When NaHg₂InO₄ in No. 12 is calculated with an optimally tuned hybrid with spin-orbit coupling, the calculated band gap is 3.21 eV.
When CdAlCl₄ in No. 2 is calculated with HSE06 hybrid DFT, the calculated band gap is 3.85 eV.
We ran HSE06+D3 on InGaTe2 in R3m and found that its calculated band gap is 0.58 eV.
When KTaOF₄ in No. 71 is calculated with r2SCAN meta-GGA, the calculated band gap is 4.98 eV.
As measured, CrO3 (Ama2) has an optical gap of 2.0 eV. We ran HSE06 hybrid DFT on CrO₃ in No. 40 and found that its calculated band gap is 3.41 eV.
We ran GW (G0W0@r²SCAN) on CdSn₄Te₅ in No. 156 (start: r²SCAN) and found that its calculated band gap is 0.88 eV.
When K₂(NH₃)H₂ in No. 8 is calculated with rev-vdW-DF2, the calculated band gap is 3.24 eV.
When BiBeO₂F in No. 99 is calculated with HSE06 hybrid DFT, the calculated band gap is 4.21 eV.
We ran HSE06 hybrid DFT on Cu₃NbSe₂S₂ in No. 35 and found that its calculated band gap is 2.38 eV.
When double perovskite Sr₂MgUO₆ is calculated with HSE06 hybrid DFT, the calculated band gap is 4.04 eV.
We ran GW (G0W0@r²SCAN) on ScZr₂O₅Br in No. 31 and found that its calculated band gap is 4.91 eV.
As measured, CaSi2 (3-layer polytype, R-3m) has a band gap of 0 eV (metallic, no gap). We ran r²SCAN+rVV10 on CaSi₂ in No. 194 and found that its calculated band gap is 0.00 eV.
We ran HSE06 hybrid DFT on Ac₂ZnO₄ in No. 139 and found that its calculated band gap is 1.79 eV.
Experimentally, KSbS2 (C2/c) has a band gap of 1.67 eV (polycrystal, 300 K, database entry flagged as not calculated). We ran HSE06 hybrid DFT on KSbS₂ in No. 14 and found that its calculated band gap is 2.30 eV.
When KSrP in P-62m is calculated with HSE06 hybrid DFT, the calculated band gap is 1.49 eV.
We ran r²SCAN+D4 on NSF₃ in No. 186 and found that its calculated band gap is 5.34 eV.